DFT results

CrVBr4 in C2/c (transition: Néel) was studied in PBE force theorem, Monte Carlo, where its Néel temperature by the force theorem equals 130 K.
Within PBE force theorem, Monte Carlo, Fe3CrO6 in Pc (transition: Néel) is found to have a Néel temperature by the force theorem of 1169 K.
Within PBE force theorem, Monte Carlo, TaFeSi in Pnma (transition: Néel) is found to have a Néel temperature by the force theorem of 349 K.
Ti2Fe2GeAs in Pmc21 (transition: Néel) was studied in PBE force theorem, Monte Carlo, where its Néel temperature by the force theorem equals 478 K.
Within PBE force theorem, Monte Carlo, CsFeF4 in P4/mmm (transition: Néel) is found to have a Néel temperature by the force theorem of 481 K. As measured, CsFeF4 (α) has a Néel temperature of 160 K (magnetic susceptibility).
Within PBE force theorem, Monte Carlo, KPdCrF6 in R-3m (transition: Néel) is found to have a Néel temperature by the force theorem of 437 K.
Within PBE force theorem, Monte Carlo, Tl2MnPdF6 in P4/mmm (transition: Néel) is found to have a Néel temperature by the force theorem of 551 K.
Within PBE force theorem, Monte Carlo, K2Mn2CrS4 in Ibam (transition: Néel) is found to have a Néel temperature by the force theorem of 401 K.
Within PBE force theorem, Monte Carlo, hematite (Fe2O3) (transition: Néel) is found to have a Néel temperature by the force theorem of 1480 K. Experimentally, Fe2O3 (R-3c) has a Néel temperature of 950 K (α, to weak ferromagnet).
Mn2NiBe3 in P63/mmc (transition: Néel) was studied in PBE force theorem, Monte Carlo, where its Néel temperature by the force theorem equals 996 K.
Within PBE force theorem, Monte Carlo, MgNiO2 in P4/mmm (transition: Néel) is found to have a Néel temperature by the force theorem of 673 K.
Within PBE force theorem, Monte Carlo, SrMnIrO6 in P312 (transition: Néel) is found to have a Néel temperature by the force theorem of 278 K.
K2MnCl5 in P4/mmm (transition: Néel) was studied in PBE force theorem, Monte Carlo, where its Néel temperature by the force theorem equals 131 K.
Mn3CN in I4mm (transition: Néel) was studied in PBE force theorem, Monte Carlo, where its Néel temperature by the force theorem equals 880 K.
AgRuF7 in P21 (transition: Néel) was studied in PBE force theorem, Monte Carlo, where its Néel temperature by the force theorem equals 57 K.
β-CsCoO2 (transition: Néel) was studied in PBE force theorem, Monte Carlo, where its Néel temperature by the force theorem equals 113 K. Measurements on it find a Néel temperature of 423.7 K (by muon-spin relaxation).
Within PBE force theorem, Monte Carlo, Rb2Cr3S4 in Cm (transition: Néel) is found to have a Néel temperature by the force theorem of 216 K.
MnFe2Au in P4mm (transition: Néel) was studied in PBE force theorem, Monte Carlo, where its Néel temperature by the force theorem equals 836 K.
BaFe2O2S2 in Pmna (transition: Néel) was studied in PBE force theorem, Monte Carlo, where its Néel temperature by the force theorem equals 1089 K.
Within PBE force theorem, Monte Carlo, PbFeF7 in P21 (transition: Néel) is found to have a Néel temperature by the force theorem of 86 K.